Calculated properties

| compound | symmetry | system | theory | remark | result | measured |
|---|---|---|---|---|---|---|
| Hg3Bi2S2Cl8 | C2/m, monoclinic | based on the r²SCAN-rVV10 crystal structure | DFT-HSE06 | - | calculated electronic band gap 4.05 eV | band gap = 3.26 eV (optical measurement) |
| zirconium tin sulfide (ZrSnS3) | Pnma, orthorhombic | - | HSEsol | the highest polar mode's | transverse optical phonon frequency at the Γ point 347 1/cm | - |
| eulytine (Bi4Si3O12) | - | - | vdW-DF2 | - | aggregate shear modulus 48.0 GPa; Young's modulus of a randomly oriented polycrystal 114 GPa; isotropic transverse contraction ratio 0.183; C11 129 GPa; C12 25.0 GPa; C13 25.0 GPa | - |
| intermetallic MnPd | Pm-3m, cubic | - | HSEsol | - | site-resolved spin magnetic moment of Mn 4.33 μB | MnPd (CuAuI type, P4/mmm): ordered moment = 4.4 μB (for Mn, 298 K, neutron diffraction) |